Calculated properties

We ran BLYP on orthorhombic Nb3MoO8 (C222) and found that its density of states within about 0.4 eV of the Fermi level is 0.176 states/eV per atom.

We ran GGA-PBE on SnF2 (Fm-3m) and found that its volume is 17.1 Å³/atom. When SnF2 (P212121) is measured, the volume is 18.11 Å³/atom (diffraction).

When cubic AgOsCa2O6 (Fm-3m) is calculated with GGA-PBE, the density is 5.680 g/cm³, the mean distance to the nearest neighbour is 2.135 Å and the lattice constant a is 8.216 Å.

We ran PBE+U on rhombohedral Ti3TlNi4O12 (R-3) and found that its volume is 10.5 Å³/atom.

When hexagonal BN is calculated with optB88-vdW, the formation energy is -1.61 eV/atom. In the lab, it shows a formation enthalpy of -254.4 kJ/mol, or -1.318 eV/atom (hexagonal, 298 K).

We ran MACE-MPA-0+D3(BJ) (machine-learned potential) on Cu8O3S (P-42m) (+1% uniaxial strain along [110]) (remark: doubtful: it relaxed to a cell whose proportions differ from the given one's by over 8%) and found that its energy relative to the unstrained cell is -0.012 meV/atom and its uniaxial stress, positive in tension is -0.037 GPa.

We ran GGA-PBEsol on rhombohedral Pb2Si3C3Sn2 (R3m) (under 8 GPa) and found that its density of states within about 0.2 eV of the Fermi level is 0.263 states/eV per atom.

We ran r²SCAN on tetragonal Ba2VRuO6 (P4/mmm) (+2.4% shear deformation between [100] and [001]) (remark: doubtful) and found that its magnetic moment is 0.20 μB/atom.

When InH3 (P-3m1) (at 12 GPa) is calculated with AM05, the density of states at the Fermi level is 0.158 states/eV per atom and the mean Fermi velocity is 7.860 10⁵ m/s.

We ran GGA-PBEsol on CoAgAl2 (P4/mmm) (spins alternating (100) planes) and found that its volume is 13.6 Å³/atom.

When B2 RuAl (+2.4% equibiaxial strain in (001)) is calculated with DFT-LDA, the calculated band gap is 0.00 eV. Experiment gives unstrained RuAl (Pm-3m) a band gap of 0 eV (metallic, no gap).

We ran PET-OMat-S (machine-learned potential) on Pb2AlNbO6 (P4/mmm) and found that its volume is 12.7 Å³/atom.

We ran GGA-PBEsol on MgInAlO4 (R3m) and found that its calculated smallest direct gap is 2.588 eV.

When hexagonal TiSiC2 (P63mc) is calculated with PBE+SOC, the electron effective mass is 0.42 m_e.

We ran GGA-PBE on orthorhombic ordered Hf0.25Zr0.25Ti0.5O2 (C222) (+4.5% biaxial strain parallel to (001), zero out-of-plane strain) (remark: doubtful) and found that its electron effective mass is 0.97 m_e.

We ran GGA-PBE on B20 RhSi (P213) and found that its lowest optical phonon at the zone centre (negative if imaginary) is 101.5 cm⁻¹.

When tetragonal ordered Ge0.5Si0.5O2 (I-4) is calculated with revTPSS (remark: doubtful), the hole mass (harmonic mean over directions) is 5.843 m_e.

We ran BLYP on a sheet of WMoTe4 and found that its ionization potential is 4.46 eV.

When orthorhombic CuSbTe2 (Pnma) is calculated with PBE+D3(BJ), the volume is 28.0 Å³/atom.

When monoclinic ScNbVMo (Pm) (+2.25% strain along the [100] axis, no transverse cell relaxation) is calculated with vdW-DF-cx, the density of states within about 0.2 eV of the Fermi level is 1.329 states/eV per atom and the mean Fermi velocity is 2.705 10⁵ m/s.

We ran r2SCAN+rVV10 on tetragonal NaMn2InSe4 (I-42m) and found that its electron effective mass is 0.35 m_e.

We ran PET-MAD-S 1.6 (machine-learned potential) on WGeSi (I4mm) and found that its shear modulus (Hill average) is 152.7 GPa, its Young's modulus (Hill average) is 360.7 GPa, its elastic constant C11 is 347.9 GPa, its elastic constant C12 is 106.4 GPa, its elastic constant C13 is 93.92 GPa and its elastic constant C33 is 412.9 GPa.

When monoclinic HfTi2VSe8 (P2) is calculated with rSCAN, the density of states within about 0.4 eV of the Fermi level is 0.355 states/eV per atom, the spin polarisation near the Fermi level is 69.92 % and the largest spin moment on one atom is 1.497 μB.

When InAlAsSb (P3m1) is calculated with HSEsol, the calculated smallest direct gap is 0.650 eV.